Fe2Al3 (I4/mmm) | PET-OMat-S (machine-learned potential) | average volume per atom: 12 Å³ per atom
wurtzite BeO (P63mc) | DFT-PBEsol | average volume per atom: 7 Å³ per atom; vs measured: volume 6.90 Å³/atom (diffraction)
Rb3AuI2 (I4/mmm) | HISS+SOC | average volume per atom: 49 Å³ per atom
Zr2N2Se (P63/mmc), at 8 GPa | SevenNet-0 (machine-learned potential) | average volume per atom: 15 Å³ per atom